K2PbMgI6 [P312] by r2SCAN+rVV10 => crystal density 4.27 g cm⁻³, signed distance to the hull of all other phases (positive above) 52 meV atom⁻¹, cohesive energy 2.76 eV per atom
orthorhombic lanthanum dioxide carbonate (La2O2(CO3)) [Cmcm], element: O by DFT (r2SCAN) => avg. screening shift (O 1s) 2.05 eV
cubic SrNbO3 by DFT (r2SCAN) => crystal density 5.76 g cm⁻³, signed distance to the hull of all other phases (positive above) 4 meV atom⁻¹, cohesive energy 6.44 eV per atom, D(E_F) 0.24 per eV per atom
Sc2PdPt [Fm-3m], pH: 7 by a Pourbaix diagram (r2SCAN, with tabulated energies of ions and oxides) => Pourbaix decomposition energy at pH 7 and 1.23 V 4.12 eV per atom, fraction of atoms, not counting oxygen and hydrogen, that pass into solution or the gas phase at pH 7 and a potential of 1.23 V 0.0 %, volume of oxygen-bearing solid decomposition products relative to the original volume at 1.23 V and pH 7 1.6
tetragonal dizirconium silicide (Zr2Si) [I4/mcm] by r2SCAN+rVV10, for the best-conducting or the mean polarisation => lowest plasmon energy for the most conductive or the average polarisation 17.69 eV
monoclinic HfClF3 [P2_1/m] by rev-vdW-DF2 => formation energy from the elements -3.3 eV per atom
orthorhombic diniobium pentoxide (Nb2O5) [Pmm2], spin-restricted by DFT (r2SCAN) => volume 14 A^3/atom; vs measured: Nb2O5 (C2/c): volume 11.91 Å³/atom (diffraction)
hexagonal SrCuP [P6_3/mmc] by hybrid DFT (HSE06) => theoretical min. direct gap 1.07 eV
tetragonal CsLi2BaCl5 [P4/mmm] by r2SCAN+rVV10 => static k value 8
monoclinic Ta2O3BrCl3 [Cm] by r2SCAN+D4 => formation energy from the elements -2.3 eV per atom
Hf2PdH2 [I4/mmm] by DFT (r2SCAN) => formation energy from the elements -0.6 eV per atom
Na3Li5Si2O8 [C2/c] by DFT (r2SCAN) => volume 11 A^3/atom
rhombohedral SrGa2As2O7 [R32] by DFT (r2SCAN) => formation energy from the elements -2.0 eV per atom
monoclinic calcium pyrotantalate (Ca2Ta2O7) [P2_1] by DFT (r2SCAN) => volume 13 A^3/atom; vs measured: Ca2Ta2O7 (Fd-3m): volume 12.67 Å³/atom (diffraction)
hexagonal BaHg3 [P6_3/mmc] by DFT (r2SCAN) => crystal density 10.07 g cm⁻³, signed distance to the hull of all other phases (positive above) -2 meV atom⁻¹, cohesive energy 1.35 eV per atom, D(E_F) 0.65 per eV per atom
orthorhombic InTeI [Pmn2_1] by hybrid DFT (HSE06) => theoretical min. direct gap 2.31 eV
ZnSiAsP [Pmm2] by DFT (r2SCAN) => crystal density 4.12 g cm⁻³, signed distance to the hull of all other phases (positive above) 55 meV atom⁻¹, cohesive energy 3.38 eV per atom
tetragonal CdZnTe2 [P-4m2], temperature: 300, bands: hse06, carriers: electrons, doping: 19 by AMSET (r2SCAN's bands fitted to HSE06's, with spin-orbit coupling) => Seebeck coefficient calculated with AMSET at 300 K and an electron concentration of 10¹⁹ cm⁻³ -83 uV/K, peak n-type thermoelectric power factor S²σ at 300 K from AMSET 7.0 μW/(cm K²), peak n-type ZT at 300 K with an assumed lattice thermal conductivity 0.17
AuScGeTe3 [Cm], no spin by r2SCAN+rVV10 => formation energy from the elements -0.5 eV per atom
triclinic TaNb4Te4 [P-1] by r2SCAN, from the Fermi surface => average unscreened plasma frequency 1.57 eV
tetragonal LiGaAl2 [P4/mmm] by DFT (r2SCAN) => formation energy from the elements -0.1 eV per atom
Cs3Tl5 [R3m] by r2SCAN+rVV10 => theoretical bandgap energy 0.0 eV
monoclinic Si17N21 [C2/m] by DFT (r2SCAN) => formation energy from the elements -1.2 eV per atom
rhombohedral NaSbSe2 [R-3m] by evGW0 from r2SCAN => minimum vertical QP gap in eigenvalue-only self-consistent GW with fixed W (evGW0) 1.58 eV; vs measured: NaSbSe2 (Fm-3m): band gap 1.3 eV (298 K, approximate)
rhombohedral K3MgIrH6 [R-3m] by DFT (r2SCAN) => magnetic moment per atom 0.1 μB/atom
orthorhombic Zn5SeS4 [Imm2] by hybrid DFT (HSE06) => magnetic moment per atom 0.0 μB/atom
In4Ga3Se3 [P-3], wavelength: 633, thickness: 10 by r2SCAN+rVV10 => color coordinate b* 16, chroma C* 17, solar-weighted absorptance of a planar surface 31 %, luminous transmittance in daylight (10 nm film) 34 %, width of the spectral range with hyperbolic behavior 0.33 eV, reflectance contrast between polarisations at 633 nm 33 points
cubic dicopper telluride (Cu2Te) [Fm-3m] by hybrid DFT (HSE06) => formation energy from the elements -0.1 eV per atom; vs measured: Cu2Te (phase not stated): formation enthalpy -10 kcal/mol, or -0.145 eV/atom (298 K)
hexagonal Be3WN4 [P6_3mc] by DD-r2SCANH with spin-orbit coupling => E_g^dir − E_g (DD-r2SCANH) 0.17 eV
orthorhombic BaNbO2N [Pma2] by hybrid DFT (HSE06) => volume 14 A^3/atom
hexagonal KZnSn [P6_3/mmc] by r2SCAN+rVV10 => volume 32 A^3/atom
NaInS2 [R-3m], temperature: 300, bands: hse06, carriers: holes, doping: 19 by perturbation theory (r2SCAN) => AMSET input high-frequency relative permittivity 5.3